Computed values

formula	symmetry	system	functional	remark	result	experiment
NaCl-type InP(001) slab	-	t_film = 10.9 Å	DFT (PBEsol)	doubtful	DOS within ~0.2 eV of EF 0.466 states/eV per atom	-
LaAgSb2	P4/nmm	neutral antimony monovacancy (4-fold site), relative to the pure elements, supercell of 32 atoms	vdW-DF2	doubtful: it includes the strain energy of another functional's geometry	defect formation energy 0.83 eV	-
CrMnTe2(110) slab	P4/mmm	t_film = 11.5 Å	DFT-LDA	doubtful: it includes the strain energy of another functional's geometry	surface energy σ 0.56 J/m^2	-
Si-I(001) slab	-	17.8 Å thick hydrogen-passivated film	HSEsol	-	calculated E_gap 1.48 eV	Si (Fd-3m): band gap 1.12 eV (298 K, undoped)
orthorhombic tridymite (SiO2)	C2221	-	BKS (force field)	-	cell volume per atom 14.8 Å3/atom	volume 15.08 Å³/atom (diffraction)
Li2HfWO6	R3	Zn substituting for Li (3-fold site), 1 in 8	DFT (PBE)	doubtful	total spin magnetic moment of the cell 0.247 μB; highest spin moment of any atom 0.097 μB	-
AgCu(11-20) slab	P3m1	t_film = 6.9 Å	r2SCAN meta-GGA	doubtful: it includes the strain energy of another functional's geometry	surface energy σ 1.12 J/m^2	-
FeB-type TiSi	Pnma	neutral Ti vacancy, 32-atom cell	DFT-LDA	-	DOS within ~0.4 eV of EF 0.502 states/eV per atom	-